First-principles data

[HSE06] stishovite (silica) (P4_2/mnm, no. 136): lattice thermal conductivity along a at 300 K by the Boltzmann equation in HSE06 = 67.78 W/(m K), lattice thermal conductivity along b at 300 K by the Boltzmann equation in HSE06 = 67.78 W/(m K), lattice thermal conductivity along c at 300 K by the Boltzmann equation in HSE06 = 125.74 W/(m K), free path beyond which half of the heat is carried at 300 K by the Boltzmann equation in HSE06 = 51.0 nm, mean lattice thermal conductivity with one isotope of each element at 300 K by the Boltzmann equation in HSE06 = 89.03 W/(m K), share of the heat-carrying phonons' scattering that is by four-phonon collisions at 300 K by the Boltzmann equation in HSE06 = 2.1 %; vs measured: thermal conductivity 80 W/(m K) (single crystal, 295 K, time-domain thermoreflectance)
[r2SCAN] rhombohedral Al3Ni4Ta (R-3m, no. 166): root-mean-square Fermi velocity = 3.39 10⁵ m/s, plasma frequency along a = 3.59 eV, plasma frequency along b = 3.59 eV, plasma frequency along c = 3.61 eV
[BSE on r²SCAN] triclinic SnCdAg2SeS3 (P1, no. 1): linear dichroism of the S K edge = 0.42 Mb, depth of the S K edge's first peak under the conduction band by the Bethe-Salpeter equation = -0.2 eV
[r2SCAN] monoclinic Al3Mn4 (C2/m, no. 12): energy of formation = -0.2 eV/atom
[r2SCAN] tetragonal Co9EuSi2 (I4_1/amd, no. 141): volume = 12 Å³/atom
[r2SCAN] rhombohedral MnTl3O6 (R-3, no. 148): largest atomic moment = 3.44 μB, magnetisation = 0.06 T, size of the spin polarisation at Fermi level = 72 %, lead of parallel spins over the best other order = -52 meV per magnetic atom
[r²SCAN+rVV10] tetragonal SnAl2CaAs4 (I-42m, no. 121), (110) surface plane: surface energy = 0.7 J/m2
[G0W0 with spin-orbit coupling] tetragonal ZnLiCsSe2 (I-4m2, no. 119): theoretical band gap = 3.5 eV